First-principles data

formula & symmetry & case & functional & cell volume per atom [Å³ per atom] & expt. \\
\hline
InCuBr$_{4}$ & No. 12 & +1.2% equibiaxial strain in (100) & LDA & 25.1 & - \\
wurtzite zinc telluride & No. 186 & - & N12 & 28.2 & volume = 27.59 Å³/atom (diffraction) \\
ordered Ba$_{0.5}$Sr$_{0.5}$AgTeF & No. 99 & - & PBEsol & 22.9 & - \\
zinc-blende cadmium(II) selenide & - & +2.4% equibiaxial strain in (110) & mBEEF & 30.1 & unstrained CdSe (P63mc): volume = 28.05 Å³/atom (diffraction) \\
C$_{8}$H$_{8}$Br$_{4}$ & No. 14 & +0.75% equibiaxial strain in (001) & r2SCAN+D3(BJ) & 13.2 & unstrained C8H8Br4 (P21/c): volume = 13.40 Å³/atom (173 K, diffraction) \\
YFeIrSi2 & I-4m2 & -1% biaxial strain in the (001) plane & PBEsol & 15.2 & - \\
Zr$_{2}$GeC MAX phase & - & +0.75% equibiaxial strain in (0001) & HSE06 & 16.5 & - \\
ZnAuZr$_{6}$ & No. 200 & - & r²SCAN & 20.8 & - \\
WZ indium monophosphide & - & - & PET-OMat-S (machine-learned potential) & 26.4 & InP (F-43m): volume = 25.41 Å³/atom (diffraction) \\
CuTa$_{5}$ & No. 123 & - & r²SCAN & 17.0 & - \\
MgZrS2 & P63/mmc & - & SCAN & 17.6 & - \\
chalcopyrite silver gallium disulfide & - & - & SOGGA11 & 22.1 & volume = 21.15 Å³/atom (diffraction) \\